Calculated properties

* orthorhombic LiMgO₄V [Cmcm]: r2SCAN electronic contribution to the dielectric constant 3.41, ε_ion 5.51, refractive index (RI) 1.85, optical birefringence 0.021, optical reflectivity at photon energies below Eg 0.089, electronic polarizability 7.97 Å³ per formula unit
* monoclinic AsLaO₃ [P2₁/m]: r2SCAN electronic contribution to the dielectric constant 4.56, ε_ion 18.2, refractive index (RI) 2.14, optical birefringence 0.045, optical reflectivity at photon energies below Eg 0.131, electronic polarizability 9.19 Å³ per formula unit
* tetragonal CaCu₂F₈Sr [I4̄]: HSE06 electronic contribution to the dielectric constant 2.24, refractive index (RI) 1.50, optical birefringence 0.049, optical reflectivity at photon energies below Eg 0.040, electronic polarizability 11.3 Å³ per formula unit
* monoclinic AlCuFeO₄ [P2₁]: r2SCAN+U and HSE06 electronic contribution to the dielectric constant 4.47, ε_ion 6.35, refractive index (RI) 2.11, optical birefringence 0.089, optical reflectivity at photon energies below Eg 0.128, electronic polarizability 8.89 Å³ per formula unit
* Sr2Co(PO4)2 [P21/c]: HSE06 electronic contribution to the dielectric constant 2.71, refractive index (RI) 1.65, optical birefringence 0.026, optical reflectivity at photon energies below Eg 0.060, electronic polarizability 15.3 Å³ per formula unit
* orthorhombic vanadium monoxide [Pmmn]: r2SCAN+U and HSE06 electronic contribution to the dielectric constant 5.51, ε_ion 4.76, refractive index (RI) 2.35, optical birefringence 0.112, optical reflectivity at photon energies below Eg 0.162, electronic polarizability 2.87 Å³ per formula unit
* rhombohedral rubidium metaborate [R3̄c]: r2SCAN electronic contribution to the dielectric constant 2.35, ε_ion 3.36, refractive index (RI) 1.53, optical birefringence 0.098, optical reflectivity at photon energies below Eg 0.044, electronic polarizability 4.79 Å³ per formula unit
* cubic O₇TiV₂ [Pa3̄]: HSE06 electronic contribution to the dielectric constant 4.38, refractive index (RI) 2.09, optical birefringence 0.000, optical reflectivity at photon energies below Eg 0.125, electronic polarizability 19.9 Å³ per formula unit
* orthorhombic LiZn(CO₃)(OH) [Pmn2₁]: r2SCAN electronic contribution to the dielectric constant 2.50, ε_ion 3.35, refractive index (RI) 1.58, optical birefringence 0.154, optical reflectivity at photon energies below Eg 0.051, electronic polarizability 6.64 Å³ per formula unit
* monoclinic B₆Ba₃F₂O₁₁ [P2₁]: HSE06 electronic contribution to the dielectric constant 2.68, refractive index (RI) 1.64, optical birefringence 0.047, optical reflectivity at photon energies below Eg 0.058, electronic polarizability 22.8 Å³ per formula unit
* orthorhombic CrIn₂O₈Te [Cmmm]: r2SCAN and HSE06 electronic contribution to the dielectric constant 4.75, ε_ion 11.1, refractive index (RI) 2.18, optical birefringence 0.410, optical reflectivity at photon energies below Eg 0.138, electronic polarizability 18.7 Å³ per formula unit
* monoclinic Cu₂O₈Ru₃ [C2/m]: PBEsol+U electronic contribution to the dielectric constant 11.4, ε_ion 4.69, refractive index (RI) 3.38, optical birefringence 0.727, optical reflectivity at photon energies below Eg 0.295, electronic polarizability 26.4 Å³ per formula unit
* triclinic tin monosulfide [P1̄]: r2SCAN and r2SCAN+rVV10 electronic contribution to the dielectric constant 12.6, ε_ion 40.8, refractive index (RI) 3.55, optical birefringence 0.412, optical reflectivity at photon energies below Eg 0.314, electronic polarizability 9.39 Å³ per formula unit [observed: SnS (Pnma): electronic permittivity 19 (single crystal, along b, 300 K, oscillator fit to polarised far-infrared reflectivity); SnS (orthorhombic): refractive index 3.6 (single crystal, infrared, extrapolated to zero wavelength, excluding lattice and free-carrier parts, infrared reflection)]
* monoclinic B₆Ba₃H₂O₁₃ [Pc]: r2SCAN electronic contribution to the dielectric constant 2.83, ε_ion 6.14, refractive index (RI) 1.68, optical birefringence 0.013, optical reflectivity at photon energies below Eg 0.065, electronic polarizability 25.1 Å³ per formula unit
* monoclinic BiS₃Sb [C2/m]: HSE06 electronic contribution to the dielectric constant 11.1, refractive index (RI) 3.33, optical birefringence 0.464, optical reflectivity at photon energies below Eg 0.289, electronic polarizability 23.5 Å³ per formula unit
* orthorhombic Al₄S₇Sr [Pmn2₁]: r2SCAN electronic contribution to the dielectric constant 4.36, ε_ion 6.33, refractive index (RI) 2.09, optical birefringence 0.019, optical reflectivity at photon energies below Eg 0.124, electronic polarizability 35.0 Å³ per formula unit